Computed values

When wolframite-type MoNiO4 is calculated with optPBE-vdW (remark: not the ground state), the largest local spin magnetic moment μ_spin is 1.506 μB. In the lab, MoNiO4 (C2/m) shows an ordered moment of 1.62 μB (for Ni, 1.5 K, neutron powder diffraction).
We ran LAK on monoclinic Sr4Ba4Ge4AsSe15 in Cm and found that its largest local spin magnetic moment μ_spin is 0.358 μB.
When orthorhombic MnSeO4 in Pnma is calculated with MS2 (remark: not the ground state), the largest local spin magnetic moment μ_spin is 4.575 μB. Measurements on it find an ordered moment of 5 μB (CuSO4 type, for Mn, neutron diffraction).
We ran WC on cubic RuRb2I6 in Fm-3m and found that its largest local spin magnetic moment μ_spin is 1.286 μB.
We ran r2SCAN+rVV10 on tetragonal RuNiLaBaO6 in I-4 and found that its largest local spin magnetic moment μ_spin is 1.773 μB.
We ran GGA-PBEsol on melilite-type CoBa2Si2O7 and found that its largest local spin magnetic moment μ_spin is 2.446 μB.
We ran GGA-PBEsol on cotunnite-type MnF2 (remark: not the ground state) and found that its largest local spin magnetic moment μ_spin is 4.381 μB. Measurements on MnF2 (rutile, P42/mnm) find an ordered moment of 5 μB (for Mn).
We ran r²SCAN on the neutral gallium vacancy (site 4 of 4) in triclinic Ga2In2P3As in P1 (32-atom supercell) and found that its largest local spin magnetic moment μ_spin is 0.387 μB.
We ran GGA-PBEsol on silicon incorporated on the oxygen sublattice (site 2 of 5) in beta-MoMgO4 (1 in every 32 substituted) (remark: doubtful: two programs disagree under PBEsol) and found that its largest local spin magnetic moment μ_spin is 0.402 μB.
When nitrogen incorporated on the sulfur sublattice (next to 1 Ca and 5 Sr) in orthorhombic CaSr3S4 in Cmmm (1 in every 16 substituted) is calculated with HSE (remark: doubtful: two programs disagree under PBEsol), the largest local spin magnetic moment μ_spin is 0.869 μB.
We ran PBE0 on Ir substituting for W in Ba3W2O9 in R-3c (1 in 4) (remark: doubtful: differences from other cells or methods may come from unequal k-meshes, smearings or other settings) and found that its largest local spin magnetic moment μ_spin is 1.260 μB.
When monoclinic CeSrI4 in C2/c is calculated with HSE, the largest local spin magnetic moment μ_spin is 0.997 μB.
We ran HISS on the orthorhombic Fe2CsSe3 (110) surface in Cmcm (14.8 Å thick) and found that its largest local spin magnetic moment μ_spin is 3.020 μB.
We ran r2SCAN+D3(BJ) on the trigonal CuAcTeO6 (11-20) surface in P312 (10.4 Å thick) and found that its largest local spin magnetic moment μ_spin is 1.017 μB.
We ran HSEsol on the alpha-Fe2O3 (11-20) surface (4.7 Å thick) and found that its largest local spin magnetic moment μ_spin is 3.829 μB.
When triclinic Zn15AlS10Te6 in P1 is calculated with B1WC (remark: doubtful), the largest local spin magnetic moment μ_spin is 0.000 μB.
When a neutral O interstitial in MgMnAu14 in P4/mmm (32-atom cell) is calculated with r2SCAN+rVV10 (remark: doubtful: the result may have an error that comes from the set-up or the analysis), the largest local spin magnetic moment μ_spin is 4.372 μB.
When the elpasolite CrNaRb2F6 (110) surface (8.9 Å thick) is calculated with r2SCAN+rVV10, the largest local spin magnetic moment μ_spin is 2.540 μB.
We ran r2SCAN+D3(BJ) on the neutral indium vacancy in rhombohedral Al3In3PAs5 in R3 (24-atom supercell) and found that its largest local spin magnetic moment μ_spin is 0.412 μB.
We ran HISS on the orthorhombic NpNaCO5 (100) surface in Pmn21 (4.9 Å thick) and found that its largest local spin magnetic moment μ_spin is 1.509 μB.
When MgVO3 in Cmcm is calculated with r2SCAN+D3(BJ)-ATM, the largest local spin magnetic moment μ_spin is 0.788 μB.
We ran r2SCAN+rVV10 on monoclinic FeC6N6H8O2 in C2/m and found that its largest local spin magnetic moment μ_spin is 3.681 μB.
We ran r²SCAN on monoclinic TaFeSr2O6 in P21/c (remark: not the ground state) and found that its largest local spin magnetic moment μ_spin is 4.081 μB.
We ran MS0 on titanium incorporated on the niobium sublattice in tetragonal Co5Nb4Sb5 in I-4 (1 in every 8 substituted) and found that its largest local spin magnetic moment μ_spin is 0.782 μB.